Mo₆RhAg [Pm3̄, no. 200] by r2SCAN => average volume per atom 15.5 Å3/atom
Cd₃In₂GaP₃Se₃ [Cm, no. 8] by PBEsol => average volume per atom 25.6 Å3/atom
VSnO₄ [Cmmm, no. 65] by PBE0 => average volume per atom 10.8 Å3/atom
ScHfIrAg [F4̄3m, no. 216] by BLYP+SOC => average volume per atom 19.2 Å3/atom
CaZrN2 [R-3m] by LDA => average volume per atom 12.7 Å3/atom
Y₃GaO [Pm3̄m, no. 221] by MS2 => average volume per atom 20.4 Å3/atom
CuPt-ordered In₀.₅Al₀.₅P by PBEsol => average volume per atom 22.8 Å3/atom
In3SbTe2 [C2/m] by OFR2 => average volume per atom 28.5 Å3/atom
Ba₅SrO₂S₄ [C2/m, no. 12] by SevenNet-0 (machine-learned potential) => average volume per atom 28.5 Å3/atom
ZrVC [P2₁/m, no. 11] by GAM => average volume per atom 14.0 Å3/atom
Ni₂GeO₄ (nickel germanate) [Fd3̄m, no. 227], P = 16 GPa by r2SCAN => average volume per atom 9.3 Å3/atom
Pd₂RhAl [P4/mmm, no. 123] by optB86b-vdW => average volume per atom 14.3 Å3/atom
Ba₂Sc₂O₅ [P4/mmm, no. 123] by B3LYP => average volume per atom 16.1 Å3/atom
AgGaSn2 [P4/mmm] by SCAN+rVV10 => average volume per atom 21.9 Å3/atom
MnGe₄SSe₄ [R3m, no. 160] by PET-OMat-S (machine-learned potential) (remark: not the ground state) => average volume per atom 22.6 Å3/atom
CsZnBiF₆ [P312, no. 149] by LDA => average volume per atom 19.7 Å3/atom
HgTe (mercury telluride) [P4₂/mnm, no. 136] by PBEsol => average volume per atom 36.5 Å3/atom [experiment: HgTe (F-43m): volume 34.01 Å³/atom (diffraction)]
ScLaPt₂Al₂ [P3̄m1, no. 164] by PBEsol => average volume per atom 19.7 Å3/atom
SrAlGaB₂O₇ [R3, no. 146], +3% (0001) biaxial strain by PBEsol => average volume per atom 14.7 Å3/atom
ZrCu2Ni2Ga [Imm2], +1% biaxial strain in the (001) plane by HSE12 => average volume per atom 13.4 Å3/atom
tetradymite-type Sb2SeTe2 [R-3m] by optB88-vdW => average volume per atom 31.9 Å3/atom [experiment: volume 30.32 Å³/atom (302 K, diffraction)]
Au₂HgGeTeSSe₂ [P1, no. 1] by HISS (remark: doubtful: it relaxed to a cell whose proportions differ from the given one's by over 8%) => average volume per atom 27.0 Å3/atom
MgHgZn₂Te₄ [P3m1, no. 156] by PBEsol => average volume per atom 30.8 Å3/atom
HfSn₃SSe₇ [P3m1, no. 156] by LDA => average volume per atom 23.8 Å3/atom